formula, symmetry, system, theory, remark, result, experiment
Ga7AlP6As2, Cmm2, "boron incorporated on the gallium sublattice (site 5 of 5), 7.14% B", M08-HX, -, theoretical largest gap near E_F 3.848 eV; theoretical E_LUMO − E_HOMO 3.848 eV, -
InGaAl3N5, Imm2, "neutral In-on-Al antisite (site 1 of 3), 50-atom cell", HSE06, -, theoretical largest gap near E_F 3.126 eV; theoretical E_LUMO − E_HOMO 3.126 eV, -
Cd3HgS3Se, Cm, -, HSE06, -, theoretical largest gap near E_F 1.422 eV; theoretical E_LUMO − E_HOMO 1.422 eV, -
MgZn7S4Se4, P1, "Hg substituting for Zn (site 2 of 7), 1 in 14", GW (G0W0@r2SCAN), -, theoretical largest gap near E_F 2.699 eV; theoretical E_LUMO − E_HOMO 2.699 eV, -
MgC2, P42/mnm, "Be substituting for Mg, 12.5% Be", DD-r2SCANH, doubtful: the cell's symmetry or starting geometry may have kept it from a lower structure, theoretical largest gap near E_F 4.756 eV; theoretical E_LUMO − E_HOMO 4.756 eV, -
BaTiO3, Amm2, "Ir substituting for Ti, 1 in 6", HSE06, doubtful, theoretical largest gap near E_F 1.492 eV, BaTiO3 (P4mm): band gap 3.3 eV (n-type)
W3MoS6Se2, P-6m2, "neutral antisite selenium on the sulfur sublattice (site 3 of 3), 36-atom cell", HSEsol, -, theoretical largest gap near E_F 0.740 eV; theoretical E_LUMO − E_HOMO 0.740 eV, -
CsGeO6I, P312, "neutral hydrogen in an interstitial position, 27-atom cell", B1WC, -, theoretical largest gap near E_F 1.678 eV; theoretical E_LUMO − E_HOMO 1.462 eV; total spin moment m_s of the cell 1 Bohr magnetons; largest single-site spin moment (m_max) 0.189 Bohr magnetons, -
Li5PS, P4/mmm, "arsenic incorporated on the phosphorus sublattice, 1 in 8", AM05, -, theoretical largest gap near E_F 1.301 eV; theoretical E_LUMO − E_HOMO 1.301 eV, -
Mg2Cd3ZnSe6, Cm, -, HSE06, -, theoretical largest gap near E_F 2.211 eV; theoretical E_LUMO − E_HOMO 2.211 eV, -
AuOCl, R-3, "neutral vacancy on the oxygen sublattice, 36-atom cell", RS-DDH, -, theoretical largest gap near E_F 1.853 eV; theoretical E_LUMO − E_HOMO 1.853 eV, -
InGaB2As4, P1, "germanium incorporated on the gallium sublattice, 1 in 4", HSE06, -, theoretical largest gap near E_F 0.236 eV; theoretical E_LUMO − E_HOMO 0.000 eV, -
MgHg2S3, Cmc21, -, rev-vdW-DF2, -, theoretical largest gap near E_F 0.645 eV; theoretical E_LUMO − E_HOMO 0.645 eV, -
K2H6PbO6, R-3, "P substituting for O, 1 in 24", HSE06, -, theoretical largest gap near E_F 2.212 eV; theoretical E_LUMO − E_HOMO 2.212 eV; total spin moment m_s of the cell 1 Bohr magnetons, -
α-CuGaO2, -, "niobium incorporated on the gallium sublattice, 14.3% Nb", HISS, -, theoretical largest gap near E_F 1.779 eV; theoretical E_LUMO − E_HOMO 1.511 eV, "undoped CuGaO2 (R-3m): band gap 2.55 eV (powder, optical absorption)"
zircon ScVO4, -, "yttrium incorporated on the scandium sublattice, 1 in 6", PBE0, -, theoretical largest gap near E_F 4.968 eV; theoretical E_LUMO − E_HOMO 4.968 eV, "undoped ScVO4 (I41/amd): optical gap 3.49 eV (77 K, lowest band of the luminescence excitation spectrum)"